| crystal | space group | system | observed | method | remark | result |
|---|---|---|---|---|---|---|
| CdZn₄O₅ | No. 160 | - | - | SevenNet-0 (machine-learned potential) | - | lowest ω_opt(Γ) (< 0 if imaginary) 40.80 cm^-1 |
| TaWMo₂Se₈ | No. 25 | - | - | GFN1-xTB (tight binding) | - | average DOS within approximately ±0.4 eV of the Fermi level 0.304 states/eV per atom |
| γ-CuBr | F-43m | - | band gap 3.0 eV (zincblende, direct, approximate) | HSE | - | theoretical band-gap energy 2.13 eV |
| niggliite (PtSn) | - | uniaxial strain ∥ [112̄0]: -3% | - | optB88-vdW | - | lowest ω_opt(Γ) (< 0 if imaginary) 62.98 cm^-1 |
| Al₂TeSe | - | two-dimensional (2D) nanosheet, biaxial in-plane strain ε = +2% | - | LAK | doubtful | VBM depth below vacuum 5.62 eV |
| V₃CrO₈ | No. 12 | +1.5% equibiaxial strain in (100) | - | GGA-PBE | - | magnetization M 0.42 μB/atom |
| Pd₆GeSi₂ | No. 174 | uniaxial strain ∥ [0001]: +1% | - | MACE-MPA-0 (machine-learned potential) | - | V/N 14.8 A^3/atom |
| MoHf₂C₃ | No. 186 | uniaxial strain ∥ [112̄0]: +4.5% | - | PET-OMat-S (machine-learned potential) | - | V/N 14.6 A^3/atom |
| AgAl | No. 187 | - | - | GGA-PBEsol | - | average DOS within approximately ±0.2 eV of the Fermi level 0.240 states/eV per atom; average Fermi velocity 9.953 10⁵ m/s |
| Bi₃Sb₃Se₄S₂ | No. 156 | at 3 GPa | - | rev-vdW-DF2 | - | average DOS within approximately ±0.4 eV of the Fermi level 0.173 states/eV per atom |
| Hf₃ZrO₈ | No. 111 | +1% biaxial (001) strain at constant perpendicular cell length | - | GGA-PBEsol | - | E_strained − E_unstrained 3.863 meV per atom; direction-averaged in-plane stress σ_ip (positive for tension) 6.086 GPa |
| NiO | No. 166 | uniaxial strain ∥ [0001]: +1.2% | unstrained NiO (R-3m): band gap 4.0 eV (powder, O K-edge x-ray emission and absorption) | DFT-LDA | - | theoretical band-gap energy 0.37 eV |
| Si3Ge5 | P-43m | +1% biaxial strain in the (001) plane | - | DFT-LDA | - | lowest ω_opt(Γ) (< 0 if imaginary) 90.61 cm^-1 |
| ScGaO₃ | No. 155 | -1% equibiaxial strain in (0001) | - | GGA-PBE | - | lattice parameter a 5.158 Å; c 14.23 Å; density 4.941 g/cm3; mean nearest-neighbour distance 2.005 Å; shortest Sc nearest-neighbour distance 2.034 Å; largest Sc–ligand distance in the first coordination shell 2.213 Å |
| MgGa2GeN4 | I-4 | -0.75% biaxial strain in the (001) plane | - | GGA-PBEsol | - | strain perpendicular to the (001) plane 0.805 % |
| KCoNiIn9 | P-6m2 | +2.4% biaxial strain in the (10-10) plane | - | PET-MAD-S 1.6 (machine-learned potential) | - | V/N 24.2 A^3/atom |
| WMoSe₄ | No. 187 | - | - | PET-OMat-S+D3(BJ) (machine-learned potential) | - | V/N 19.9 A^3/atom |
| AlB2-type VB₂ | No. 191 | - | a = 2.998, c = 3.055 Å (C32 (AlB2 type)), density 5.1 g/cm³ (hexagonal, theoretical density) | GGA-PBE | - | lattice parameter a 2.996 Å; c 3.029 Å; density 5.116 g/cm3; mean nearest-neighbour distance 1.920 Å |
| AlNbC₂ | No. 156 | - | - | rSCAN | doubtful: it includes the strain energy of another functional's geometry | ΔH_f -0.09 eV per atom |
| TiSn₃Te₈ | No. 164 | - | - | PBE+D3(BJ) | - | V/N 29.1 A^3/atom |
| CdAl₄O₇ | No. 15 | - | - | GGA-PBEsol | - | theoretical band-gap energy 3.20 eV |
| W₃SeO₁₂ | No. 99 | at 4 GPa | - | rSCAN | doubtful: the gap is so narrow that the bands may be crossed or inverted | theoretical band-gap energy 0.11 eV |
| Cs₂HfCl₆ | No. 225 | - | - | GGA-PBE | - | V/N 34.6 A^3/atom |
| ScGe₂GaSe₅ | No. 156 | - | - | PET-OMat-S (machine-learned potential) | doubtful: it includes the strain energy of another functional's geometry | ΔH_f -0.66 eV per atom |
| TaNb3N4 | R-3m | at 4 GPa | - | GGA-PBE | - | relative volume change -1.242 % |
| V2MnGeP | P63/mmc | - | - | GGA-PBE | - | largest local spin magnetic moment μ_spin 0.740 Bohr magnetons |
| hexagonal GaN | - | +2.4% equibiaxial strain in (112̄0) | unstrained GaN (P63mc): volume 11.52 Å³/atom (diffraction) | PET-MAD-S 1.6+D3(BJ) (machine-learned potential) | - | V/N 11.7 A^3/atom |
| Lu₂ScNb | No. 25 | - | - | DFT-LDA | - | average DOS within approximately ±0.2 eV of the Fermi level 1.168 states/eV per atom; average Fermi velocity 2.394 10⁵ m/s |
| TaNb₂PO₁₀ | No. 6 | - | - | optB86b-vdW | - | theoretical band-gap energy 1.44 eV |
| In₃Al₃N₅P | No. 156 | +0.75% equibiaxial strain in (0001) | - | GGA-PBEsol | - | E_strained − E_unstrained 1.179 meV per atom; direction-averaged in-plane stress σ_ip (positive for tension) 1.860 GPa |
| FeAs | No. 194 | starting from the P63/mmc structure | FeAs (MnP type, Pnma): ordered moment 0.5 μB (for Fe, double-helical magnetic order) | WC | - | average DOS within approximately ±0.2 eV of the Fermi level 0.889 states/eV per atom; average Fermi velocity 3.334 10⁵ m/s; degree of spin polarisation around E_F -36.25 %; largest local spin magnetic moment μ_spin 1.016 Bohr magnetons |
| TlGaSSe | - | two-dimensional (2D) nanosheet | - | HSEsol | doubtful | VBM depth below vacuum 6.17 eV |